Computed values

## TiO2 [P6222]
GGA-PBEsol results
energy relative to the P3121 structure: 0.00 meV/atom

## Nb₂SSe₂Te [P3m1, trigonal], at the lattice parameters of Mo₂SSe₂Te
LAK results
theoretical band gap: 0.00 eV

## SiGe [P-6m2, hexagonal]
Tersoff (force field) results
bulk modulus: 86 GPa

## Sc2GaAlS5O [Cm]
MACE-MPA-0 (machine-learned potential) results
formation energy: -1.55 eV per atom

## AlCuS₂ [P6₃/mmc, hexagonal]
SevenNet-l3i5 (machine-learned potential) results
volume: 19.0 Å³ per atom
experimental value: AlCuS2 (I-42d): volume = 18.57 Å³/atom (diffraction)

## Sn₂CdZnO₆ [R3, rhombohedral]
HSE06@PBE results
theoretical band gap: 2.69 eV

## Ba2ScTaO6 [Pmm2], +3% uniaxial strain along [100], other dimensions held
rSCAN results
theoretical smallest direct gap: 1.918 eV
experimental value: unstrained Ba2ScTaO6 (Fm-3m): band gap = 4.66 eV (powder, diffuse reflectance)

## Pb2NiMoO6 [Fm-3m]
LDA+U results
largest spin moment on one atom: 1.760 μB

## WZrBi₂O₈ [C2, monoclinic]
MACE-MPA-0 (machine-learned potential) results
remark: without LO-TO splitting
highest zone-center phonon: 769 cm⁻¹

## B2 AlRu [Pm-3m, cubic], [111] axis strained uniaxially by -1%
PET-OMAD-S (machine-learned potential) results
volume: 13.1 Å³ per atom
experimental value: unstrained AlRu (Pm-3m): volume = 13.39 Å³/atom (diffraction)

## L21 AlFe₂Nb, -0.75% (001) biaxial strain
GGA-PBEsol results
remark: without LO-TO splitting
highest zone-center phonon: 356 cm⁻¹

## RhMg [Pm-3m, cubic], at the lattice parameters of MgAg
r2SCAN meta-GGA results
mean distance to the nearest neighbour: 2.858 Å
mean distance from the Rh site to its 8 nearest neighbours: 2.858 Å

## Ti₂NbHfO₈ [Pmmm, orthorhombic]
GGA-PBEsol results
volume: 11.2 Å³ per atom

## Bi₄Se₃Te₃, 2D sheet
r2SCAN meta-GGA results
theoretical band gap: 1.10 eV

## GeSi5C6 [P3m1], +3% uniaxial strain along [11-20]
GLLB-SC results
theoretical band gap: 2.47 eV

## NbTa₂C₃ [Immm, orthorhombic]
GGA-PBE results
density of states within about 0.2 eV of the Fermi level: 0.314 states/eV per atom

## GaInSe₃ [R-3, rhombohedral]
GGA-PBE results
density: 5.721 g/cm³
mean distance to the nearest neighbour: 2.619 Å
lattice constant a: 6.784 Å
lattice constant c: 18.42 Å
mean distance from the Se site to its 4 nearest neighbours: 2.724 Å

## HfZr₃O₈ [P4/mmm, tetragonal], at 6 GPa
DFT-LDA results
theoretical band gap: 3.44 eV

## CrKP₂S₇ [C2, monoclinic]
GGA-PBE results
largest spin moment on one atom: 2.611 μB

## AgCs₂SbI₆ [P4/mmm, tetragonal], +3.6% (100) biaxial strain
GGA-PBEsol results
remark: doubtful
energy relative to the unstrained cell: 11.54 meV/atom

## Ni₃Pd [P4/mmm, tetragonal]
PET-OMat-S (machine-learned potential) results
shear modulus (Hill average): 76.31 GPa
Young's modulus (Hill average): 202.1 GPa
elastic constant C11: 303.2 GPa
elastic constant C12: 112.0 GPa
elastic constant C13: 166.3 GPa
elastic constant C33: 229.7 GPa

## WTe₂, 2D sheet, biaxial strain ε_∥ = -1%
GGA-PBE results
energy relative to the unstrained cell: 2.077 meV/atom
mean in-plane stress, positive in tension: -0.919 N/m

## Bi₂ScNaAs₂ [Pmm2, orthorhombic]
GGA-PBE results
remark: doubtful
density of states at the Fermi level: 0.427 states/eV per atom

## AlGaIn₂O₆ [Cm, monoclinic], -2% (001) biaxial strain
GGA-PBEsol results
electron effective mass: 0.22 electron masses